Computed values

Compound & Symmetry & System & Functional & Remark & Result & experiment \\
\hline
rhombohedral ordered In1.5Ga0.5O3 & R3, no. 146 & biaxial ε_∥ = +2%, (0001) plane & MACE-MPA-0 (machine-learned potential) & - & volume 12.6 Å³/atom & - \\
hexagonal VPbS2 & P63/mmc, no. 194 & biaxial ε_∥ = -2%, (11-20) plane & rev-vdW-DF2 & doubtful & density of states within about 0.2 eV of the Fermi level 0.339 states/eV per atom & - \\
tetragonal Li2MgNb2O7 & I4/mmm, no. 139 & - & MACE-MPA-0 (machine-learned potential) & without LO-TO splitting & highest zone-center phonon frequency 808 cm-1 & - \\
monoclinic ordered Ba0.25Ca0.75O & C2/m, no. 12 & biaxial ε_∥ = -2.25%, (010) plane & PBE+D3(BJ) & - & energy relative to the unstrained cell 9.592 meV/atom; mean in-plane stress, positive in tension -4.417 GPa & - \\
rhombohedral BaAl2HfO6 & R32, no. 155 & - & HSE06@PBE & - & theoretical band gap 5.05 eV & - \\
monoclinic BiNbCl8 & C2/m, no. 12 & - & PET-OMat-S+D3(BJ) (machine-learned potential) & - & shear modulus (Hill average) 5.95 GPa; Young's modulus (Hill average) 15.24 GPa & - \\
SbVSe4 & P-6m2 & -1% biaxial strain in the (0001) plane & PBE+D3(BJ) & - & density of states within about 0.2 eV of the Fermi level 0.434 states/eV per atom; spin polarisation near the Fermi level -27.42 %; largest spin moment on one atom 0.947 μB; energy relative to the unstrained cell 2.058 meV/atom; mean in-plane stress, positive in tension -1.363 GPa & - \\
GeSi2N4 & Cc & -3% uniaxial strain along [001] & PBE+D3(BJ) & - & theoretical smallest direct gap 3.524 eV & - \\
hexagonal ordered Cs3SI0.5Cl0.5 & P-6m2, no. 187 & - & SevenNet-l3i5 (machine-learned potential) & - & volume 47.1 Å³/atom & - \\
quartz (SiO2) & P3221, no. 154 & - & DFT-LDA & - & energy relative to the Cmcm structure -22.39 meV/atom & - \\
Bi2Sb2SeTe5 & R3m & - & MACE-MPA-0+D3(BJ) (machine-learned potential) & without LO-TO splitting & highest zone-center phonon frequency 182 cm-1 & - \\
monoclinic PbZn5S2Se4 & Cm, no. 8 & - & r²SCAN+rVV10 & doubtful: it includes the strain energy of another functional's geometry & formation energy -0.75 eV/atom & - \\
orthorhombic TiB & Pnma, no. 62 & - & DFT (r2SCAN) & - & volume 10.6 Å³/atom & volume = 10.67 Å³/atom (diffraction) \\
orthorhombic AuSn8Sb & C222, no. 21 & biaxial ε_∥ = +1.5%, (100) plane & DFT (PBE) & - & lattice constant a 6.535 Å; lattice constant b 12.76 Å; lattice constant c 6.880 Å; density 7.340 g/cm³; mean distance to the nearest neighbour 2.971 Å; shortest distance from Sn to its first shell of neighbours 2.937 Å & - \\
tetragonal ordered Cd0.5Zn0.5S & P-4m2, no. 115 & - & GW (G0W0 from PBE) & - & theoretical band gap 2.41 eV & - \\
NaCl-type SnSe & - & - & r²SCAN+rVV10 & - & shear modulus (Hill average) 32.81 GPa; Young's modulus (Hill average) 83.31 GPa; Poisson's ratio (Hill average) 0.270; longitudinal speed of sound in a polycrystal 4.114 km/s; transverse speed of sound in a polycrystal 2.311 km/s; elastic Debye temperature 256.1 K & SnSe (Pnma): Young's modulus = 26.4 GPa (ultrasonic pulse echo), transverse speed of sound = 1250 m/s (ultrasonic pulse echo); SnSe (orthorhombic distorted rock salt, Pnma): Debye temperature = 188 K (300 K); SnSe (α, Pnma): shear modulus = 16 GPa, Poisson's ratio = 0.22, longitudinal speed of sound = 2717 m/s \\
hexagonal ordered KCd0.5Zn0.5Bi & P-6m2, no. 187 & - & DFT (r2SCAN) & without LO-TO splitting & highest zone-center phonon frequency 152 cm-1 & - \\
monoclinic ordered Ta0.75Nb0.25NO & Cm, no. 8 & biaxial ε_∥ = -3%, (100) plane & DFT (PBEsol) & doubtful & hole mass (harmonic mean over directions) 1.139 m_e & - \\
trigonal Cd3HgZn2Se6 & P3m1, no. 156 & biaxial ε_∥ = +0.75%, (0001) plane & HSE06@PBE & - & theoretical band gap 0.93 eV & - \\
orthorhombic ordered AgI0.5Br0.5 & Imma, no. 74 & - & GFN1-xTB (tight binding) & - & volume 27.0 Å³/atom & - \\
tetragonal ordered Ba0.5Sr0.5HfO3 & P4/mmm, no. 123 & -1% uniaxial strain parallel to [001] & SCAN & doubtful & hole mass (harmonic mean over directions) 1.255 m_e & - \\
TaW3 & R-3m & - & EAM (force field) & doubtful: it relaxed to a cell whose proportions differ from the given one's by over 8% & shear modulus (Hill average) 44.05 GPa; Young's modulus (Hill average) 120.0 GPa; elastic constant C11 209.9 GPa; elastic constant C12 142.8 GPa; elastic constant C13 82.32 GPa; elastic constant C33 268.1 GPa & - \\
Hf2Sn2S7Se & Cm & - & DFT (r2SCAN) & - & shortest distance from S to its first shell of neighbours 2.510 Å; longest distance from S to its first shell of neighbours 2.687 Å & - \\
trigonal ordered MoSSe0.5Te0.5 & P3m1, no. 156 & biaxial ε_∥ = -2%, (0001) plane & GW (G0W0 from PBE) & - & theoretical smallest direct gap 1.561 eV & - \\